Sc2TcCo (#225) / r²SCAN+rVV10 / density ρ 6.33 g/cm3 / ΔE vs. competing phases 135 meV per atom / cohesive energy 5.15 eV/atom / D(E_F) 0.60 per eV per atom
CaTiGe2Se6 (#146) / r2SCAN meta-GGA / calculated E_g (direct) 1.17 eV
WC-type RuB, (21-30) surface plane / r2SCAN meta-GGA / surface energy per unit area 3.11 J/m²
HfMn2Si2 (#139) / r2SCAN meta-GGA / E_f -0.56 eV/atom
Rb2Mo3O9(TeO3) (#159) / r2SCAN meta-GGA / atomic volume 15.8 Å^3/atom
RbErMgCl6 (#149) / r²SCAN+rVV10 (remark: 4f levels left out) / calculated bandgap energy 6.03 eV
InGa4N5 (#36) / Boltzmann equation in r²SCAN / wave-like tunneling fraction of the lattice thermal conductivity at room temperature from the Boltzmann transport equation with r2SCAN 0.33 % / κ_L,max/κ_L,min at room temperature (r2SCAN, BTE) 1.56 / κ_lat along the lowest-conductivity axis (T = 300 K, BTE, r²SCAN) 53.59 W/(m·K) / average relative linewidth ⟨Γ/ω⟩ at room temperature from the r2SCAN phonon Boltzmann equation 0.23 % / orientationally averaged κ_lat at room temperature from r2SCAN 70.5 W/(m·K) [experimental value: InGa4N5 (alloy, P63mc): thermal conductivity = 4.7 W/(m K) (film, doped, 125 nm, along c, 295 K, time-domain thermoreflectance)]
zinc-blende BP (F-43m) / r2SCAN meta-GGA / G 174 GPa / Young's modulus 388 GPa [experimental value: shear modulus = 136 GPa, Young's modulus = 324 GPa]
MgHg5S6 (#5) / HSE06 hybrid DFT / calculated E_g (direct) 2.66 eV / density ρ 6.64 g/cm3 / ΔE vs. competing phases 31 meV per atom
Ti3Al7C2 (#164) / r2SCAN meta-GGA / r2SCAN resistivity of a square wire of width 8 nm at room temperature 17.6 micro-ohm cm
Zr9S2 (#14) / DFT (PBEsol) / calculated bandgap energy 0.00 eV
Tc5Ge2As2 (#12) / DFT (PBEsol) / compression modulus 177 GPa
Ta3Ge (#63), (010) surface plane / DFT (PBEsol) / E_vac − E_F 4.02 eV
Lu2HfZrAuTl3 (#99) / r2SCAN meta-GGA / magnetic moment per atom 0.00 μB/atom
Nb2Se (#129) / r2SCAN meta-GGA / compression modulus 65 GPa
CuAlGe2P4 (#82) / r²SCAN+rVV10 / magnetic moment per atom 0.00 μB/atom
Ti4SiC3 (R-3m) / linear response in r²SCAN / electron-phonon coupling constant λ 0.21
Mg49Ge17Bi6Sb4 (#216) / HSE06 hybrid DFT / calculated bandgap energy 0.70 eV
Cs3Lu2Ge3TaTeO16 (#8), (001) surface plane / r2SCAN meta-GGA (remark: may be polar) / surface energy per unit area 0.78 J/m²
Ga15P5Se11 (#8) / DD-RSH-CAM with spin-orbit coupling / calculated bandgap energy 1.61 eV
AcMoO3 (#62) / r²SCAN+U / G 68 GPa / Young's modulus 180 GPa
Ti2Nb3Co4CuGe4Si (#119) / r2SCAN meta-GGA / compression modulus 177 GPa
FeAuO2 (#166), temperature: 300 / Boltzmann equation in the hybrid HSE06 (remark: without scattering by spins, k-mesh untested) / κ_l,avg (HSE06, T = 300 K) 20.0 W/(m·K) / LTC in the most thermally resistive direction at room temperature from the phonon Boltzmann equation at the HSE06 level 14.79 W/(m·K) / lattice thermal conductivity anisotropy ratio κ_max/κ_min at room temperature (BTE, HSE06) 2.05
Sr2Sb2O7 (#74) / r2SCAN meta-GGA / magnetic moment per atom 0.00 μB/atom